wurtzite indium monophosphide, shear strain of +6.75% between the [11-20] and [1-100] directions | PBE+D3(BJ)+SOC | theoretical E_gap 0.29 eV; vs experiment: InP (P63mc): band gap 1.42 eV (nanostructure, 300 K, photoluminescence)
Ta2NbC3 (space group P-62m), P = 4 GPa | DFT-PBE | theoretical E_gap 0.00 eV
TaMnB4 (space group P63mc), spin polarisation off | DFT (r2SCAN) | theoretical E_gap 0.00 eV
ordered In0.5Ga0.5Te (space group P-6m2) | r²SCAN+D4 | theoretical E_gap 0.52 eV
Ga2AlNAs2 (space group Pm) | HSE06+D3(BJ) | theoretical E_gap 0.23 eV
Ag2TaNbO6 (space group R3), using the Na2TaNbO6 cell parameters | DFT-PBE | theoretical E_gap 1.86 eV
RuIrCu4Al6 (space group P2/m) | DFT (LDA) | theoretical E_gap 0.00 eV
ordered W0.5Mo0.5O3 (space group Pmm2) | hybrid DFT (HSE06) | theoretical E_gap 1.21 eV
ordered Hf0.5Zr0.5O2 (space group P-4m2) | GW (G₀W₀@PBE) | theoretical E_gap 5.86 eV
Heusler TmAu2In (space group Fm-3m) | r²SCAN+rVV10 | theoretical E_gap 0.00 eV
Ge2CO2, free-standing 2D crystal, +3% equibiaxial in-plane strain | PBE+D3 | theoretical E_gap 1.48 eV
CdZnSSe (space group P3m1) | PBEsol0 | theoretical E_gap 2.31 eV; vs experiment: Cd0.5Zn0.5S0.5Se0.5 (wurtzite, P63mc): band gap 2.45 eV (film, 300 K, optical transmission)
titanium nickelide (space group P4/nmm), (001) in-plane biaxial strain of +3% | DFT (LDA) | theoretical E_gap 0.00 eV; vs experiment: unstrained TiNi (phase not stated): band gap 0 eV (metallic, no gap)
titanium orthosilicate (space group Cmmm) | GW (G₀W₀@PBE) | theoretical E_gap 2.79 eV
KCuNbN2 (space group P-4m2), (100) in-plane biaxial strain of +0.8% | DFT-PBEsol | theoretical E_gap 0.00 eV
zinc-blende GaP (space group F-43m) | HSEsol | theoretical E_gap 2.19 eV; vs experiment: band gap 2.34 eV (zinc blende, 10 K)
In3PAs2 (space group I-4m2), (001) in-plane biaxial strain of +1.5% | DFT-PBEsol | theoretical E_gap 0.00 eV; vs experiment: unstrained In3PAs2 (alloy, F-43m): band gap 0.7 eV (0 K, transmission edge and photoluminescence)
In2AlN3 (space group Cmc21), +0.75% biaxial strain in the (100) plane | HSE06@PBE | theoretical E_gap 1.64 eV
Ca2H3NO6 (space group P-62m) | HSE06@PBE | theoretical E_gap 4.91 eV
Hf2P3I3 (space group Pm) | DFT (LDA) | theoretical E_gap 0.00 eV
bronze-phase titanium(IV) oxide, +3.6% [010] uniaxial strain, lateral dimensions fixed | GFN1-xTB (tight binding) | theoretical E_gap 2.04 eV; vs experiment: TiO2 (TiO2 (B), C2/m): band gap 3.0 eV (n-type)
ordered Si0.5Ge0.25Sn0.25 (space group P3m1), +2.25% [11-20] uniaxial strain, lateral dimensions fixed | DFT-PBE | theoretical E_gap 0.00 eV
magnesium titanium trioxide (space group R3m) | GW (G₀W₀@PBE) | theoretical E_gap 3.29 eV; vs experiment: MgTiO3 (geikielite, R-3): band gap 3.7 eV
Zr2HfO6 (space group I4/mmm) | DFT-PBEsol | theoretical E_gap 3.40 eV
CePdGa6 (space group P4/mmm), (100) in-plane biaxial strain of -1% | DFT (r2SCAN) | theoretical E_gap 0.00 eV
YLuO3 (space group R32) | hybrid DFT (HSE06) | theoretical E_gap 6.03 eV
TaWSSe3 (space group P3m1), -2.4% biaxial strain in the (11-20) plane | r²SCAN+rVV10 | theoretical E_gap 0.00 eV
CdZnTe2 (space group R3m), -2.25% biaxial strain in the (0001) plane | HSE06@PBE | theoretical E_gap 1.70 eV
ordered In0.5Ga0.5S, free-standing 2D crystal | PBE0@PBE | theoretical E_gap 3.66 eV
Cd4SSe2Te (space group Pm), +2.25% biaxial strain in the (010) plane, other dimensions held | PBE+D3 | theoretical E_gap 0.29 eV
CoNi3Ge4 (space group Pm), -3% uniaxial deformation along [001] | DFT-PBEsol | theoretical E_gap 0.00 eV
TiMo2Se6, sheet | DFT-PBE | theoretical E_gap 0.00 eV